When rubidium thallium iodide (RbTlI2) (No. 160) is calculated with r2SCAN+SOC, the ΔHf is -1.3 eV/atom.

When LiMg2Hf3Ir6 (Immm) is calculated with PET-OMat-S (machine-learned potential), the volume per atom is 16 Å³ per atom.

When CuAu-I AlGaAs2 (at 2 GPa) is calculated with GFN1-xTB (tight binding), the volume per atom is 22 Å³ per atom.

We ran r2SCAN meta-GGA on Y3PdMg2 intermetallic (No. 123) and found that its volume per atom is 25 Å³ per atom.

We ran DFT (PBEsol) on tin germanide (SnGe) (No. 164) (+1.6% biaxial strain in the (0001) plane, other dimensions held) and found that its average DOS within approximately ±0.2 eV of the Fermi level is 0.241 states/eV per atom, its average Fermi velocity is 4.076 10⁵ m/s, its energy relative to the unstrained structure is 4.812 meV atom⁻¹ and its average in-plane stress (tensile positive) is 1.619 GPa.

When niobium cobalt silicide (NbCoSi) (No. 216) is calculated with PET-OMat-S (machine-learned potential), the lowest optical-branch frequency at the BZ center (negative for an imaginary mode) is 276.6 cm⁻¹, the average κL at 300 K is 29.78 W m⁻¹ K⁻¹ and the orientation-averaged phonon thermal conductivity at 300 K for isotopically pure material is 29.96 W m⁻¹ K⁻¹.

When Ac2NSeI (No. 12) is calculated with r2SCAN meta-GGA, the volume per atom is 32 Å³ per atom.

When CaPtAu2 intermetallic (No. 123) is calculated with DFT (PBEsol), the intrinsic resistivity at 300 K is 7 uOhm cm.

When SrCaSc2N2O2 (Pm) is calculated with DFT (PBEsol), the volume per atom is 16 Å³ per atom.

When MoAu intermetallic (No. 11) is calculated with HSE06 hybrid DFT, the ΔHf is 0.2 eV/atom.

When Ca2SrBaP2O (No. 107) (+1% uniaxial strain along [001], other dimensions held) is calculated with r2SCAN meta-GGA (remark: without LO-TO splitting), the ω_max(Γ) is 381 cm⁻¹.

When white tin (tin) is calculated with r2SCAN meta-GGA, the volume per atom is 28 Å³ per atom. Experimentally, Sn (I41/amd) has a volume of 27.05 Å³/atom (diffraction).

We ran LAK on scandium titanium boride (ScTi2B6) (No. 191) (on the lattice of ScV2B6) and found that its average DOS within approximately ±0.2 eV of the Fermi level is 0.167 states/eV per atom.

We ran HSE06 hybrid DFT on potassium sodium iodide (KNa4I5) (No. 166) and found that its volume per atom is 36 Å³ per atom.

We ran PET-OMat-S (machine-learned potential) on LiPd2Au9 (P-3m1) and found that its lowest optical-branch frequency at the BZ center (negative for an imaginary mode) is 47.98 cm⁻¹.

We ran HSE12s on Sn3Cd3S4Se2 (No. 156) (on the lattice of Pb3Sn3S4Se2) and found that its theoretical band-gap energy is 0.8 eV.